Calculated properties

fluorite cadmium fluoride, +2% biaxial strain in the (111) plane by DFT (PBE) (remark: without LO-TO splitting) => highest-frequency Γ mode without LO–TO splitting 284 cm⁻¹; vs observed: unstrained CdF2 (Fm-3m): highest zone-centre phonon 315 cm⁻¹ (300 K, Raman scattering)
zinc-blende aluminum phosphide [F-43m] by rSCAN => mean atomic volume 20 Å³ per atom
Cu2O (cuprous oxide) [Pn-3m], -1.2% biaxial strain in the (110) plane by DFT (r2SCAN) => mh* (harmonic average over directions) 0.431 m0, E_strained − E_unstrained 0.568 meV/atom, direction-averaged in-plane stress σip (positive for tension) -0.514 GPa; vs observed: unstrained Cu2O (Pn-3m): hole mass 0.56 m_e
TiTaC2 [R-3m], on the lattice of ScTaC2 by DFT (PBEsol) => mean distance to the closest neighbouring atom 2.254 Å, mean Ti-site bond distance (CN = 6) 2.253 Å
K4Li2AsP [Amm2], +3% biaxial strain in the (001) plane by HSE06@PBE => calculated smallest valence-to-conduction band gap at the same k-point 1.494 eV
AlCNi3 [Pm-3m], +4.5% uniaxial strain along [110] by DFT (PBEsol) => ρ_calc 6.778 g cm⁻³, mean distance to the closest neighbouring atom 2.011 Å, d_min(C–first shell) 1.855 Å, maximum first-shell bond length around carbon 1.886 Å, average lateral strain -1.556 %
InB5N3P3 [P3m1] by DFT (r2SCAN) (remark: doubtful: it includes the strain energy of another functional's geometry) => ΔHf -0.3 eV/atom
AlGa [Pnma] by DFT (PBEsol) (remark: doubtful) => mean density of states in a window of roughly ±0.2 eV centred on EF 0.339 states/eV per atom
MoOS [F-43m], +1.8% shear strain between [001] and [110] by PET-OMat-S (machine-learned potential) => E_strained − E_unstrained 0.599 meV/atom, τ_shear 0.683 GPa
Ti3CN2 [Immm] by DFT (PBE) => maximum first-shell bond length around titanium 2.161 Å
MgGa2S2Se2 [C2], +1.5% biaxial strain in the (001) plane by DFT (PBEsol) => maximum first-shell bond length around gallium 2.415 Å, strain perpendicular to the (001) plane -1.078 %
CrF2 (chromium(II) fluoride) [P2_1/c], +2.25% uniaxial strain along [100], other dimensions held by DFT (PBEsol) => largest single-site spin moment (m_max) 3.459 Bohr magnetons, E_strained − E_unstrained 0.775 meV/atom, uniaxial stress (+ tensile, − compressive) 1.477 GPa; vs observed: unstrained CrF2 (distorted rutile, P21/c): ordered moment 4 μB (for Cr)
Na2TaNbO6 [P4/mmm], -2% biaxial strain in the (001) plane by DFT (PBE) => a-axis lattice constant 3.896 Å, c 8.006 Å, ρ_calc 5.683 g cm⁻³, mean distance to the closest neighbouring atom 2.119 Å, d_min(Ta–first shell) 1.948 Å, maximum first-shell bond length around tantalum 2.008 Å
BaAlSiH [P3m1] by SCAN (remark: without LO-TO splitting) => highest-frequency Γ mode without LO–TO splitting 1294 cm⁻¹
Ba2TiPbO6 [Amm2], -3% uniaxial strain along [100] by r2SCAN+rVV10 => mean atomic volume 14 Å³ per atom
TaTe4 (tantalum tetratelluride) [P4/mcc] by DFT (PBE) (remark: doubtful: it includes the strain energy of another functional's geometry) => ΔHf -0.2 eV/atom
Ga4Al4N7P [Cm], +2.4% biaxial strain in the (010) plane by MACE-MPA-0+D3(BJ) (machine-learned potential) => E_strained − E_unstrained 12.93 meV/atom, direction-averaged in-plane stress σip (positive for tension) 7.066 GPa
BiInSe3, 2D slab, +1.2% uniaxial strain in its plane, at right angles to a shortest lattice vector by DFT (PBE) => ionisation energy 5.8 eV
Fe2CoNi [P4/mmm] by EAM (force field) => mean atomic volume 11 Å³ per atom
Mn6O [P-31m], +1% uniaxial strain along [0001] by DFT (PBE) => mean density of states in a window of roughly ±0.2 eV centred on EF 1.167 states/eV per atom
FeCoNi2B2 [Fmm2], +0.75% shear strain between [100] and [010] by DFT (PBE) => mean density of states in a window of roughly ±0.2 eV centred on EF 0.916 states/eV per atom, spin polarization P close to the Fermi level -38.84 %, largest single-site spin moment (m_max) 2.058 Bohr magnetons, E_strained − E_unstrained 0.164 meV/atom, τ_shear 0.806 GPa
SnSb (tin antimonide) [P6/mmm], at 1.5 GPa by DFT (r2SCAN) => lowest ω_opt(Γ) (< 0 if imaginary) 31.14 cm⁻¹
NiSb2 [Pnnm], +2.4% biaxial strain in the (001) plane by DFT (PBE) => maximum first-shell bond length around nickel 2.606 Å, strain perpendicular to the (001) plane -2.488 %
Cd2ZnS3 [P3m1] by LDA (VWN) => calculated smallest valence-to-conduction band gap at the same k-point 1.012 eV
C (carbon), 2D slab, -2% uniaxial strain in its plane, at right angles to a shortest lattice vector by LCBOP (force field) => E_strained − E_unstrained 10.58 meV/atom, uniaxial stress (tension positive) -6.522 N/m
LiCaSn2 [F-43m] by DFT (PBEsol) => mean atomic volume 25 Å³ per atom
rock-salt AgF [Fm-3m], +0.75% biaxial strain in the (001) plane by WC => calculated band-gap energy 0.0 eV; vs observed: unstrained AgF (rocksalt, Fm-3m): band gap 2.8 eV (indirect)
Cd2SnS2Te [Imm2] by DFT (PBEsol) => mean atomic volume 23 Å³ per atom
AlInSb2 [P-4m2] by DFT-LDA => mean atomic volume 31 Å³ per atom
SnO2 [P6222] by rev-vdW-DF2 (remark: doubtful) => mh* (harmonic average over directions) 6.057 m0
In2AlGaO6 [Cm] by MACE-MPA-0 (machine-learned potential) => lowest ω_opt(Γ) (< 0 if imaginary) 71.53 cm⁻¹
InGa2Sb3 [P3m1] by DFT-LDA (remark: doubtful) => Voigt–Reuss–Hill shear modulus 26.89 GPa, Young's modulus E in the Hill approximation 68.75 GPa, elastic stiffness constant C11 88.91 GPa, elastic stiffness constant C12 35.36 GPa, elastic stiffness constant C13 28.50 GPa, elastic stiffness constant C33 102.6 GPa